DFT results

* trigonal Ru$_2$Mg$_{11}$Tb$_3$ [P$\bar{3}$m1, #164]: r2SCAN V/N 23.2 Å^3/atom
* orthorhombic BeSm$_2$SrO$_5$ [C222$_1$, #20]: HSE06 V/N 12.3 Å^3/atom
* monoclinic Ta$_3$Li$_2$N$_5$ [C2/m, #12]: r2SCAN V/N 9.9 Å^3/atom
* MnFeOF5 [P1]: r2SCAN+rVV10 V/N 11.2 Å^3/atom
* monoclinic RhCoSi$_2$ [P2$_1$, #4]: r2SCAN V/N 11.8 Å^3/atom
* trigonal LaNaCl$_4$ [P3, #143], spin polarisation off: r2SCAN+rVV10 V/N 23.8 Å^3/atom
* rhombohedral Ni$_8$CoCa$_3$ [R$\bar{3}$m, #166]: r2SCAN V/N 14.3 Å^3/atom
* orthorhombic Al$_2$Fe$_3$B$_2$ [Cmmm, #65]: r2SCAN V/N 10.0 Å^3/atom
* rhombohedral MoNb$_2$KF$_6$ [R$\bar{3}$m, #166]: r2SCAN+U V/N 15.9 Å^3/atom
* tetragonal Sn$_9$Cs$_4$ [I4mm, #107], spin polarisation off: PBE V/N 47.3 Å^3/atom
* monoclinic Bi$_2$EuO$_4$ [C2/m, #12]: r2SCAN+rVV10 V/N 17.9 Å^3/atom
* Rb2NaGdCl6 [P4/mnc]: r2SCAN+rVV10 V/N 29.2 Å^3/atom
* monoclinic H$_2$Si$_2$CO$_3$ [C2, #5]: PBE V/N 11.9 Å^3/atom
* triclinic CrCa$_2$Cl$_6$ [P$\bar{1}$, #2]: r2SCAN+rVV10 V/N 25.6 Å^3/atom
* Y3Cu3As4 [R-3m]: r2SCAN+rVV10 V/N 19.3 Å^3/atom
* cubic RhLaH$_6$ [F$\bar{4}$3m, #216]: r2SCAN V/N 11.6 Å^3/atom
* orthorhombic Cu$_2$Na$_5$Cl$_8$ [Immm, #71]: r2SCAN+rVV10 V/N 21.7 Å^3/atom
* rhombohedral V$_2$Pb$_2$BaO$_8$ [R$\bar{3}$m, #166]: r2SCAN V/N 14.8 Å^3/atom
* tetragonal VCrCs$_2$Cl$_6$ [P4$_2$/mcm, #132]: r2SCAN+U V/N 26.3 Å^3/atom
* hexagonal CuBaP [P6$_3$/mmc, #194]: r2SCAN+rVV10 V/N 23.0 Å^3/atom
* NaCaGaH6 [F-43m]: r2SCAN V/N 10.0 Å^3/atom
* cubic VF$_3$ (vanadium trifluoride) [Fd$\bar{3}$m, #227]: r2SCAN+U V/N 17.4 Å^3/atom; vs experiment: VF3 (R-3c): volume = 12.95 Å³/atom (diffraction)
* orthorhombic PtRhTa [Ama2, #40]: r2SCAN V/N 15.6 Å^3/atom
* RbNaLi3Br5 [P21]: r2SCAN V/N 30.3 Å^3/atom
* RbCuNpS3 [Cmcm]: r2SCAN V/N 25.0 Å^3/atom; vs experiment: volume = 24.26 Å³/atom (100 K, diffraction)
* tetragonal ZnCdAuCu [P4/nmm, #129]: r2SCAN V/N 15.8 Å^3/atom
* tetragonal RhSbO$_4$ [I4$_1$md, #109]: r2SCAN+rVV10 V/N 11.1 Å^3/atom
* trigonal NdLi$_3$As$_2$ [P$\bar{3}$m1, #164]: r2SCAN V/N 18.6 Å^3/atom
* orthorhombic ThCdBaO$_4$ [Cmc2$_1$, #36]: r2SCAN V/N 16.9 Å^3/atom
* monoclinic TcRb$_2$I$_6$ [P2$_1$/c, #14]: r2SCAN+rVV10 V/N 39.5 Å^3/atom
* BaVS3 [P21/c]: r2SCAN V/N 23.9 Å^3/atom; vs experiment: BaVS3 (P63/mmc): volume = 21.97 Å³/atom (diffraction)
* tetragonal Be$_2$NiCo [P4/mmm, #123]: r2SCAN V/N 8.6 Å^3/atom